formula	symmetry	system	method	remark	result	experiment
Ba4SbCl5	#71	-	DFT-r2SCAN	without LO-TO splitting	highest optical phonon frequency at Γ 179 1/cm	-
ZrIr2Ga	#123	-	DFT-HSE06	-	calculated E_gap 0.00 eV	-
chalcopyrite copper indium selenide	-	-	DFT-r2SCAN	-	shear modulus (VRH average) 23.14 GPa; aggregate Young's modulus Y (VRH) 61.66 GPa; c11 78.86 GPa; c12 51.70 GPa; c13 52.47 GPa; c33 80.80 GPa	shear modulus 21.81 GPa (polycrystal, 295 K, from pulse-echo speeds of sound), Young's modulus 68.8 GPa (chalcopyrite, ultrasound)
NiInCu2	#119	-	DFT-PBEsol	-	Debye characteristic temperature from elastic data 296.7 K	-
Mn2RhB2	#65	-	DFT-HSE06	-	minimum optical phonon frequency ω_min at the Γ point (imaginary modes negative) 193.0 1/cm	-
WNi3	P63/mmc	-	HISS	-	volume per atom 11.4 Å³/atom	-
Sr2FeO2F2	#139	-3.6% uniaxial strain along [110], other dimensions held	DFT-r2SCAN	-	near-Fermi-level density of states (DOS, window half-width ≈ 0.2 eV) 0.196 states/eV per atom; near-EF spin polarization -72.62 %; max. atomic spin moment ms 3.266 Bohr magnetons; energy relative to the unstrained structure 13.20 meV/atom; σ_uniaxial (tensile > 0) -8.224 GPa	-
In3B2As5	#44	-	r2SCANh	-	calculated E_gap 0.66 eV	-
ordered Mg0.2Zn0.8Se	#160	-	DFT-r2SCAN	-	volume per atom 23.4 Å³/atom	-
Al2B3N5	I-4m2	at 5 GPa	DFT-HSE06	-	a-axis length 2.718 Å; unit-cell parameter c 19.95 Å; mass density 3.525 g/cm³; mean NN distance 1.668 Å; d_min(Al–first shell) 1.806 Å; first-shell Al bond distance (max.) 1.816 Å	-
Ag2MgGeSe2Te2	#5	-	r2SCAN+SOC	-	conduction-band effective mass 0.10 m_e	-
ordered Rb0.5Li0.5Br	#71	+1.5% uniaxial strain along [100], other dimensions held	MACE-MPA-0 (machine-learned potential)	-	energy relative to the unstrained structure 0.630 meV/atom; σ_uniaxial (tensile > 0) 0.399 GPa	-
ordered Sn0.5Ge0.25Si0.25	#187	-	SevenNet-l3i5 (machine-learned potential)	-	formation energy per atom 0.08 eV/atom	-
InSbV2O8	#3	-	AK13	-	average electronic part of the relative permittivity 3.204; isotropically averaged refractive index n(λ → ∞) 1.790	-
Rb2AuCl	Cmcm	-1.2% uniaxial strain along [010]	DFT-HSE06	-	calculated Eg (direct) 0.776 eV; energy relative to the unstrained structure 0.377 meV/atom; σ_uniaxial (tensile > 0) -0.272 GPa	-
MgZrRu4	F-43m	+2% biaxial strain in the (001) plane	PET-OMAD-S (machine-learned potential)	-	minimum optical phonon frequency ω_min at the Γ point (imaginary modes negative) 21.06 1/cm	-
KSbF6 (potassium antimony hexafluoride)	#148	-	SevenNet-0 (machine-learned potential)	-	volume per atom 16.4 Å³/atom	-
Ca3AlN3	#123	+2% uniaxial strain along [001]	DFT-HSE06	without LO-TO splitting	highest optical phonon frequency at Γ 995 1/cm	-
Hf2MoIn	#123	-	DFT-PBEsol	-	direction-averaged resistivity scaling figure of merit (ρ0λ) 14.54 10⁻¹⁶ Ω m²; ρλ perpendicular to the c-axis 13.50 10⁻¹⁶ Ω m²; product of resistivity and electron mean free path along the c direction 17.16 10⁻¹⁶ Ω m²; νH 0.307; isotropic aggregate VP 4.189 km/s; speed of sound (shear waves, polycrystal) 2.210 km/s	-
Sr2GeO4 (strontium orthogermanate)	#11	-	r2SCAN+rVV10	-	calculated Eg (direct) 4.404 eV	-
Mo2CrS2Se4	#156	-2% biaxial strain in the (0001) plane	r2SCAN+rVV10	not the ground state; doubtful; without LO-TO splitting	highest optical phonon frequency at Γ 489 1/cm	-
K5InO2S	#123	-	DFT-r2SCAN	without LO-TO splitting	highest optical phonon frequency at Γ 425 1/cm	-
GaAlB2P4	#6	-0.8% biaxial strain in the (100) plane	PBE0	-	minimum optical phonon frequency ω_min at the Γ point (imaginary modes negative) 93.34 1/cm	-
Sc2Ga2AlAs5	#119	-	DFT-PBEsol	-	direction-averaged hole mass mh (harmonic mean) 0.499 m_e	-